Calculated properties

r2SCAN predicts that Ga substituting for Sn in a sheet of ZrSnS4 (1 in 6) has an a of 3.629 Å, a b-axis lattice constant of 6.454 Å, a separation of the outermost nuclei along the surface normal of 3.265 Å, an average distance from the impurity site to the 6 nearest atoms of 2.585 Å and a ΔA<sub>atom</sub>/A<sub>atom</sub> of -1.000 %.
r2SCAN predicts that the (001) surface of CaAs2 in Pnma (10.4 Å film) has a ⟨d<sub>NN</sub>⟩ of 2.670 Å, a separation of the film's two opposite outermost atomic planes of 8.665 Å and a separation of the closest pair of atoms of 2.475 Å.
PBEsol predicts that EuCl<sub>2</sub> in Pnma, #62 (remark: doubtful) has a computed band gap E<sub>g</sub> of 0.72 eV.
r2SCAN gives Cd substituting for In in La4AuAg2In in R-3m (1 in 4) a DOS within ~0.4 eV of E<sub>F</sub> of 0.880 states/eV per atom.
r2SCAN+D3(BJ)-ATM gives a substitutional Ga impurity at the Ge site (Ga<sub>Ge</sub>) in ZrBa<sub>2</sub>GeO<sub>6</sub> in Fm-3m, #225 (1-in-4 replacement) (remark: doubtful) a net magnetic moment of the simulation cell (spin only) of 0.000 Bohr magnetons and a largest atomic spin magnetic moment of 0.000 Bohr magnetons.
PBEsol predicts that RhLiSe<sub>2</sub> in P-3m1, #164 (remark: doubtful: the k-mesh, or the interpolation on it, may be too coarse) has a real part of the complex refractive index at 589 nm of 3.626 and a k at 193 nm of 1.764.
PBEsol gives a substitutional P impurity at the N site (P<sub>N</sub>) (site 1 of 5) in Cr<sub>3</sub>Ti<sub>3</sub>CN<sub>5</sub> in P3m1, #156 (1-in-20 replacement) (remark: not the ground state) a DOS within ~0.4 eV of E<sub>F</sub> of 0.625 states/eV per atom and a largest atomic spin magnetic moment of 2.110 Bohr magnetons.
HSE06 predicts that a substitutional Gd impurity at the Ba site (Gd<sub>Ba</sub>) in cubic SnBaO<sub>3</sub> (Gd doping level: 7.14%) has a computed widest band gap in the vicinity of the Fermi level of 2.451 eV, a net magnetic moment of the simulation cell (spin only) of 8 Bohr magnetons and a largest atomic spin magnetic moment of 6.856 Bohr magnetons. Experimentally, undoped SnBaO3 (cubic perovskite, Pm-3m) has a band gap of 2.97 eV (single crystal, 300 K, STEM-EELS).
r2SCAN predicts that Re substituting for V in A15 V3Au in Pm-3n (1 in 24) (remark: doubtful: the cells may be in different spin or electronic states, so their differences needn't come from the stated change) has a substitution energy E<sub>sub</sub> of -0.76 eV.
r2SCAN+D3(BJ) gives Ta substituting for Bi (next to 3 Bi) in Bi3Te2S in P-3m1 (1 in 18) (remark: doubtful) a net magnetic moment of the simulation cell (spin only) of 0.222 Bohr magnetons and a largest atomic spin magnetic moment of 0.120 Bohr magnetons.
r2SCAN predicts that a substitutional Fe impurity at the Al site (Fe<sub>Al</sub>) in AlTa<sub>2</sub>C MAX phase in P6<sub>3</sub>/mmc, #194 (1-in-8 replacement) (remark: doubtful) has a net magnetic moment of the simulation cell (spin only) of 3.578 Bohr magnetons.
HISS+SOC predicts that the (110) MoV surface in Pm-3m, #221 (d<sub>slab</sub> = 10.7 Å) has a DOS within ~0.2 eV of E<sub>F</sub> of 0.588 states/eV per atom.
PBEsol gives a slab cut parallel to the (110) plane of PdPtZrSc (≈9 Å thick, Pd → Ni substitution at the outermost Pd sites) a computed band gap E<sub>g</sub> of 0.00 eV.
HISS gives the (100) SnCs<sub>2</sub>Br<sub>4</sub>I<sub>2</sub> surface in I4/mmm, #139 (d<sub>slab</sub> = 7.9 Å) a computed band gap E<sub>g</sub> of 2.74 eV. As measured, SnCs2Br4I2 (alloy, Fm-3m) has an optical gap of 1.63 eV (film, UV-vis-NIR absorption edge).
PET-OMat-S (machine-learned potential) gives the (100) CoIrTi<sub>6</sub> surface in I4/mmm, #139 (d<sub>slab</sub> = 6.4 Å) an E<sub>surf</sub> of 1.69 J m⁻².
HSE06 predicts that the (110) V<sub>5</sub>Sb<sub>4</sub> surface in I4/m, #87 (d<sub>slab</sub> = 6.9 Å) (remark: doubtful: it includes the strain energy of another functional's geometry) has an E<sub>surf</sub> of 0.48 J m⁻².
LDA+U predicts that a neutral vacant Mg site (Va<sub>Mg</sub>) (site 1 of 2) in ZnCdMg<sub>4</sub>O<sub>6</sub> in C2/m, #12 (24-atom host supercell) has a net magnetic moment of the simulation cell (spin only) of 0.001 Bohr magnetons and a largest atomic spin magnetic moment of 0.006 Bohr magnetons.
TM predicts that As substituting for Se in Ba3SeF3 in R-3 (1 in 4) has a net magnetic moment of the simulation cell (spin only) of 1 Bohr magnetons and a largest atomic spin magnetic moment of 0.016 Bohr magnetons.
HSEsol gives the (110) SnCaSr surface in F-43m, #216 (d<sub>slab</sub> = 10.9 Å) a computed lowest direct bandgap of 0.992 eV.
LDA predicts that the (100) WHfO<sub>4</sub> surface in P4/nmm, #129 (d<sub>slab</sub> = 5.3 Å) (remark: doubtful: the cells may differ in a second way, such as a distortion that only some of them made, so their differences needn't come from the stated change) has a work function of 3.40 eV.
r2SCAN+SOC gives Au substituting for Hf in Hf2Ge in I4/mcm (1 in 16) a DOS within ~0.4 eV of E<sub>F</sub> of 0.508 states/eV per atom.
PBEsol predicts that Sb substituting for Pd (10-fold site) in Pd3S in Cmcm (2.08% Sb) (remark: doubtful: the average over energy may be far from the value at the Fermi level itself, and can even change the other way) has a DOS within ~0.4 eV of E<sub>F</sub> of 0.529 states/eV per atom.
CAM-B3LYP predicts that Sn<sub>8</sub>Pb<sub>2</sub>Se<sub>5</sub>Te<sub>5</sub> in P1, #1 (remark: doubtful) has a computed widest band gap in the vicinity of the Fermi level of 3.212 eV and a computed energy gap between occupied and unoccupied states of 3.212 eV.
GAM gives a slab cut parallel to the (110) plane of AlCo<sub>2</sub>Si (thickness ≈ 8 Å, indices referred to the ordered cell, Ga substituted for the outermost Al) a computed band gap E<sub>g</sub> of 0.00 eV.
r2SCAN predicts that W<sub>2</sub>NbSe<sub>6</sub> in Cm, #8 has a DOS within ~0.4 eV of E<sub>F</sub> of 0.359 states/eV per atom.
r2SCAN gives a neutral P antisite on the Ga site (P<sub>Ga</sub>) (site 2 of 4) in Al<sub>4</sub>Ga<sub>4</sub>P<sub>5</sub>As<sub>3</sub> in Pmm2, #25 (32-atom host supercell) an average outward displacement of the defect's nearest neighbors of 0.022 Å and a largest displacement of a host atom of 0.067 Å.
PBEsol predicts that a substitutional Pt impurity at the Ir site (Pt<sub>Ir</sub>) (site 2 of 3) in IrRu<sub>3</sub> in P3m1, #156 (Pt doping level: 11.1%) (remark: doubtful: the k-mesh, or the interpolation on it, may be too coarse) has a DOS within ~0.4 eV of E<sub>F</sub> of 0.820 states/eV per atom.
HSE06 gives Ni<sub>3</sub>CuIrTa in R3m, #160 a computed band gap E<sub>g</sub> of 0.00 eV.
SG4 gives the (100) SnCa<sub>2</sub>O<sub>4</sub> surface in Pbam, #55 (d<sub>slab</sub> = 11.5 Å) an IP of 5.39 eV.
r2SCAN+rVV10 gives a substitutional Si impurity at the O site (Si<sub>O</sub>) (site 3 of 3) in hexagonal perovskite Ta<sub>4</sub>Ba<sub>5</sub>O<sub>15</sub> (1-in-15 replacement) (remark: doubtful: the moment doesn't fit the electron count, so bands are partly filled on this k-mesh) a net magnetic moment of the simulation cell (spin only) of 1.5 Bohr magnetons and a largest atomic spin magnetic moment of 0.474 Bohr magnetons.
HSE06 predicts that the (110) CeSi<sub>2</sub> surface in I4<sub>1</sub>/amd, #141 (d<sub>slab</sub> = 8.6 Å) (remark: doubtful: it includes the strain energy of another functional's geometry) has an E<sub>surf</sub> of 0.95 J m⁻².
HISS predicts that Al<sub>2</sub>NiTi in P3m1, #156 has a computed band gap E<sub>g</sub> of 0.00 eV.